Computed values

tetragonal Al<sub>4</sub>In<sub>2</sub>YGd (space group P4/mmm), 1/1 superlattice; GGA-PBEsol; V/N: 20.5 Å³ per atom
zinc-blende CdSe (space group F-43m); Stillinger-Weber (force field); V/N: 27.7 Å³ per atom; vs experiment: CdSe (P63mc): volume = 28.05 Å³/atom (diffraction)
rhombohedral Mo<sub>2</sub>Nb<sub>2</sub>C<sub>3</sub> (space group R3m), 4/4 superlattice; r²SCAN; V/N: 11.9 Å³ per atom
rhombohedral InBiAsP (space group R3m), 1/1 superlattice; GGA-PBEsol; V/N: 23.4 Å³ per atom
Mg2PdAl (space group P63/mmc); MACE-MPA-0 (machine-learned potential); V/N: 18.2 Å³ per atom
L21 TiFe<sub>2</sub>Ge; HSE; V/N: 11.7 Å³ per atom
rhombohedral ordered GaAs<sub>0.25</sub>P<sub>0.25</sub>Sb<sub>0.5</sub> (space group R-3m), 2/2 superlattice; GGA-PBEsol; V/N: 20.3 Å³ per atom
orthorhombic AlCd<sub>2</sub>Mg (space group Cmcm); GGA-PBEsol; V/N: 20.0 Å³ per atom
orthorhombic PdCuHf<sub>2</sub> (space group Pmm2), 3/3 superlattice; PET-OMAD-S (machine-learned potential); V/N: 17.1 Å³ per atom
mohite (SnCu<sub>2</sub>S<sub>3</sub>); PET-OMat-S+D3(BJ) (machine-learned potential); V/N: 19.6 Å³ per atom; vs experiment: volume = 20.06 Å³/atom (293 K, diffraction)
KAlSb (space group C2/m); GGA-PBEsol; V/N: 32.2 Å³ per atom
monoclinic Cd<sub>2</sub>Zn<sub>2</sub>Mg<sub>2</sub>S<sub>4</sub>TeSe (space group Cm), 2/2 superlattice; MACE-MPA-0 (machine-learned potential); V/N: 25.4 Å³ per atom
tetragonal Bi<sub>2</sub>CoLa (space group P4/nmm); GGA-PBEsol; V/N: 25.1 Å³ per atom
Rb2Al2BiAsH2 (space group Pm, no. 6), (1,1) superlattice; WC; V/N: 25.6 Å³ per atom
trigonal ordered Nb<sub>3</sub>Te<sub>0.5</sub>S<sub>0.5</sub> (space group P-3), 3/3 superlattice; r²SCAN; V/N: 17.3 Å³ per atom
ZnCdC2N4 (space group R-3m), 1 + 1 superlattice; BEEF-vdW; V/N: 12.6 Å³ per atom
orthorhombic ordered ZrSi<sub>0.5</sub>Ge<sub>1.5</sub> (space group Amm2); PET-MAD-S 1.6 (machine-learned potential); V/N: 17.7 Å³ per atom
monoclinic RhNiCs<sub>2</sub>S<sub>4</sub> (space group P2/m), 3/3 superlattice; GGA-PBEsol; V/N: 21.2 Å³ per atom
CuAl2-type Mo<sub>2</sub>B; HSE; V/N: 12.0 Å³ per atom; vs experiment: volume = 12.15 Å³/atom (diffraction)
orthorhombic ordered CaAl<sub>2</sub>Sn<sub>0.5</sub>Ge<sub>0.5</sub> (space group Cmmm); r²SCAN; V/N: 20.9 Å³ per atom
orthorhombic Al<sub>2</sub>PtCuCo (space group Pmm2), 1/1 superlattice; EAM (force field) (remark: doubtful: it relaxed to a cell whose proportions differ from the given one's by over 8%); V/N: 13.8 Å³ per atom
orthorhombic ordered Sn<sub>3</sub>Te<sub>0.5</sub>Se<sub>0.5</sub> (space group Pmm2), 2/2 superlattice; r²SCAN; V/N: 28.9 Å³ per atom
TiTaCo (space group Fmmm); GGA-PBEsol; V/N: 14.6 Å³ per atom
1T-HfS<sub>2</sub> (space group P-3m1); HSE06+D3; V/N: 22.7 Å³ per atom